Simulation summary

1. orthorhombic Ti₈CN₇ (Cmmm): PET-OMat-S (machine-learned potential) (remark: without LO-TO splitting) highest phonon wavenumber at q = 0 (without LO–TO splitting) 640 cm^-1
2. hexagonal NbP (P6̄m2): PW91 (remark: without LO-TO splitting) highest phonon wavenumber at q = 0 (without LO–TO splitting) 359 cm^-1 [experimental value: NbP (non-centrosymmetric body-centred tetragonal (NbAs type), I41md): highest zone-centre phonon = 389.2 cm⁻¹ (single crystal, 300 K, polarized micro-Raman)]
3. hexagonal Na₃Sb: MACE-MPA-0 (machine-learned potential) (remark: without LO-TO splitting) highest phonon wavenumber at q = 0 (without LO–TO splitting) 188 cm^-1
4. rhombohedral Li₂TaSbO₆ (R3), at 6 GPa: DFT (PBE) (remark: without LO-TO splitting) highest phonon wavenumber at q = 0 (without LO–TO splitting) 848 cm^-1